Calculated properties

In the lab, AgCd2GaSe4 (Pmn21) shows a band gap of 1.7 eV (293 K, optical absorption edge). According to HSEsol, AgCd2GaSe4 (space group Cm) has a calculated Eg^dir of 0.551 eV.
At the HSE06+D3 level, C8H2Cl4O4 (space group C2/m) (pressure: 6 GPa) shows a calculated Eg^dir of 4.207 eV and a directional harmonic mean hole mass ⟨1/mh*⟩⁻¹ of 2.299 m_e.
According to HSE06+D3, C6Br4O6Ru2 (space group C2/m) (at 2 GPa) has a calculated Eg^dir of 3.509 eV.
According to hybrid DFT (HSE06), Rb2CaSe2O8 (space group R-3m) (-0.75% biaxial strain parallel to (0001)) has a calculated Eg^dir of 6.028 eV, an energy relative to the unstrained structure of 0.657 meV per atom and an average in-plane stress (tensile positive) of -0.678 GPa.
According to hybrid DFT (HSE06), Y2GaAlN4 (space group C2/m) (using the Y2ScAlN4 cell parameters) has a calculated Eg^dir of 2.716 eV.
According to DFT-PBEsol, Sc6TeO12 (space group R-3) has a calculated Eg^dir of 3.444 eV.
According to hybrid DFT (HSE06), HgMg7S6Se2 (space group P3m1) has a calculated Eg^dir of 2.386 eV and a median energy of optical transitions of 7.742 eV.
According to PBEsol+D3(BJ), AgAuCl4 (space group C2/m) (+4.5% uniaxial strain along [001], other dimensions held) has a calculated Eg^dir of 0.878 eV.
At the hybrid DFT (HSE06) level, ScY6GaN8 (space group P3m1) shows a calculated Eg^dir of 2.081 eV, a directional harmonic mean hole mass ⟨1/mh*⟩⁻¹ of 0.349 m_e and a median energy of optical transitions of 6.707 eV.
According to SCAN0, Pb3P2Se6 (space group P-3) (-1% uniaxial strain along [1-100]) has a calculated Eg^dir of 2.686 eV.
In experiments on unstrained TeO2 (Pbca), the optical gap is 3.7 eV (optical absorption). At the r2SCAN+D3(BJ) level, β-TeO2 (space group Pbca) (-4.5% biaxial strain parallel to (001)) shows a calculated Eg^dir of 2.415 eV.
According to evGW0@r2SCAN, CH3SiNO (space group Pnma) (pressure: 6 GPa) has a calculated Eg^dir of 8.715 eV.
At the M06-SX level, SnSiGe2 (space group Amm2) shows a calculated Eg^dir of 0.564 eV.
At the DFT (r2SCAN) level, In5AlP5As (space group P3m1) (using the Ga5AlP5As cell parameters) shows a calculated Eg^dir of 1.568 eV.
According to hybrid DFT (HSE06), ScAgSe2 (space group P-421m) has a calculated Eg^dir of 1.481 eV.
According to hybrid DFT (HSE06), Ni2OCl2 (space group I41/amd) has a calculated Eg^dir of 3.309 eV.
According to revM06, Mg2SbN3 (space group C2/c) has a calculated Eg^dir of 4.543 eV.
According to HSE12, C54 RuAl2 (+1% biaxial strain parallel to (001)) has a calculated Eg^dir of 1.887 eV.
According to ωB97X, Hg3S2Te (space group P63mc) has a calculated Eg^dir of 3.408 eV.
At the hybrid DFT (HSE06) level, Zn2Cd2SSe3 (space group P-421m) (on the lattice of Mg2Zn2SSe3) shows a calculated Eg^dir of 2.165 eV and a median energy of optical transitions of 6.804 eV.
At the DFT (r2SCAN) level, ScB4N5 (space group I-4) shows a calculated Eg^dir of 4.337 eV.
According to evGW0@r2SCAN, CsRbO2 (space group C2/c) has a calculated Eg^dir of 4.029 eV.
Measurements on Y2O3 (Ia-3) find a band gap of 5.6 eV (approximate value). According to hybrid DFT (HSE06), Gd2S3-type Y2O3 has a calculated Eg^dir of 4.332 eV.
At the DSH level, RbTlCu4Cl4I2 (space group Pm) shows a calculated Eg^dir of 5.113 eV.
According to DFT-PBEsol, NaLaHf2O6 (space group P4/mmm) has a calculated Eg^dir of 3.645 eV.
At the DFT (LDA) level, PbSeS (space group P2/m) shows a calculated Eg^dir of 0.422 eV.
At the DFT-PBEsol level, Pb4GeS2Se3 (space group R-3m) (using the Pb4SnS2Se3 cell parameters) shows a calculated Eg^dir of 0.211 eV.
According to hybrid DFT (HSE06), Rb2KAg3Sb2 (space group R-3m) has a calculated Eg^dir of 1.907 eV and a directional harmonic mean hole mass ⟨1/mh*⟩⁻¹ of 0.727 m_e.
Experiment gives LiTaO3 (R3c) at ambient pressure a smallest direct gap of 4.9 eV (298 K). At the DFT-PBEsol level, LiTaO3 (space group Pnma) (pressure: 3 GPa) shows a calculated Eg^dir of 2.786 eV.
In the lab, YAl3B4O12 (R32) at ambient pressure shows an optical gap of 7.5 eV (ultraviolet transmission cutoff). At the GW (G0W0 from r2SCAN) level, YAl3B4O12 (space group R32) (pressure: 16 GPa) shows a calculated Eg^dir of 8.669 eV.
At the Hartree-Fock level, C17H22B10 (space group P-1) (at 2 GPa) shows a calculated Eg^dir of 7.740 eV.
According to DFT (LDA), HgCr2O4 (space group I41/amd) (-3% biaxial strain parallel to (100)) (remark: doubtful: the gap is so narrow that the bands may be crossed or inverted) has a calculated Eg^dir of 0.417 eV.